First-principles data

formula & symmetry & system & method & remark & result & observed \\
\hline
hcp elemental iron & - & uniaxially strained by +3% along [11$\bar{2}$0], zero transverse strain & PBE & doubtful & calculated VBM–CBM gap 0.00 eV & unstrained Fe (phase not stated): band gap 0 eV (a metal, no gap) \\
orthorhombic ScMnCo & No. 74 & - & r²SCAN & not the ground state & net magnetization 0.82 μB per atom & - \\
hexagonal Ta$_{2}$WN$_{3}$ & No. 174 & - & PW91 & - & E$_{f}$ -0.79 eV/atom & - \\
orthorhombic WMoGe$_{2}$Si$_{2}$ & No. 38 & (001) in-plane biaxial strain of +0.5% & PET-MAD-S 1.6 (machine-learned potential) & - & E(ε) − E(0) 0.917 meV/atom; average in-plane stress (σ$_{xx}$ + σ$_{yy}$)/2 (tensile > 0) 2.068 GPa & - \\
tetragonal Ti$_{2}$AgIn & No. 99 & +2% uniaxial deformation along [100] & LDA & - & c-axis lattice parameter 6.390 Å; density 7.794 g/cc; mean nearest-neighbour (NN) spacing 2.770 Å; shortest Ti–X distance (X in the first shell) 2.715 Å; maximum first-shell bond length around titanium 3.360 Å; mean transverse normal strain -1.180 % & - \\
monoclinic SnGe$_{2}$Si$_{3}$N$_{8}$ & No. 6 & - & PBE0@PBE & - & calculated VBM–CBM gap 4.72 eV & - \\
tetragonal GeScBiTe$_{4}$ & No. 119 & +3% uniaxial deformation along [001] & PBEsol & - & atomic volume 31.5 A^3/atom & - \\
trigonal NbW$_{2}$CN$_{2}$ & No. 156 & - & PBE & - & lattice parameter a 2.924 Å; c-axis lattice parameter 8.620 Å; density 13.03 g/cc; mean nearest-neighbour (NN) spacing 2.187 Å & - \\
CdZnSnO4 & Pmc21 & - & r2SCAN+rVV10 & - & calculated VBM–CBM gap 0.96 eV & - \\
ZrNb3Si2Ge2 & Pmm2 & -0.8% biaxial strain in the (001) plane & PBEsol & - & maximum first-shell bond length around niobium 3.305 Å; (001) out-of-plane strain 0.961 % & - \\
trigonal barium silicide & No. 164 & - & PBE+D3 & - & lowest zone-center optical phonon frequency (negative if imaginary) 137.3 cm^-1 & - \\
antiperovskite Ti$_{3}$AlN & - & +3% uniaxial deformation along [110] & r²SCAN & - & atomic volume 14.0 A^3/atom & - \\
tetragonal Sr$_{2}$RuNbO$_{6}$ & No. 87 & -3% uniaxial deformation along [110] & PBEsol & - & atomic volume 12.1 A^3/atom & - \\
monoclinic La$_{2}$TaNbO$_{8}$ & No. 3 & - & PBEsol & - & reciprocal of the direction-averaged inverse hole effective mass 1.867 mₑ & - \\
L12 Ni$_{3}$Fe & - & - & revPBE & - & net magnetization 1.19 μB per atom & saturation moment per atom 1.183 μB (magnetic induction) \\
monoclinic Ba$_{2}$SrTi$_{3}$O$_{9}$ & No. 6 & (001) in-plane biaxial strain of -2.4% & B3LYP & - & calculated smallest direct gap 4.312 eV & - \\
orthorhombic IrCo$_{2}$Si$_{6}$ & No. 71 & - & PBE & - & E$_{f}$ -0.47 eV/atom & - \\
orthorhombic NaLiMn$_{2}$S$_{4}$ & No. 25 & (001) in-plane biaxial strain of -0.5% & PBE & not the ground state & lattice parameter a 3.462 Å; b 5.268 Å; c-axis lattice parameter 7.680 Å; density 3.178 g/cc; mean nearest-neighbour (NN) spacing 2.453 Å; shortest Na–X distance (X in the first shell) 2.652 Å & - \\
tetragonal Pb$_{2}$TiSnO$_{6}$ & No. 123 & - & r²SCAN & - & calculated smallest direct gap 2.150 eV & - \\
AuTe2Cl & Cmcm & at 1.5 GPa & PET-OMAD-S (machine-learned potential) & - & atomic volume 25.1 A^3/atom & AuTe2Cl (Cmcm) at ambient pressure: volume 26.16 Å³/atom (diffraction) \\
CsVMoO6 & Imma & - & PBE+U & - & atomic volume 14.8 A^3/atom & - \\
monoclinic Sc$_{2}$GaAl$_{2}$Sb$_{5}$ & No. 8 & Cm site ordering, fraction of unlike pairs = 50% & PBEsol & - & density 4.382 g/cc; mean nearest-neighbour (NN) spacing 2.694 Å; lattice parameter a 7.579 Å; b 23.00 Å; c-axis lattice parameter 7.580 Å; conventional-cell β 109.4 deg & - \\
tetragonal Hf$_{3}$ZrO$_{8}$ & No. 115 & - & GW (G0W0@PBEsol) & - & calculated VBM–CBM gap 6.06 eV & - \\
InGaSTe & Pm & - & PBE & - & lattice parameter a 6.112 Å; b 4.093 Å; c-axis lattice parameter 9.932 Å; density 4.602 g/cc; mean nearest-neighbour (NN) spacing 2.552 Å; conventional-cell β 91.34 deg & - \\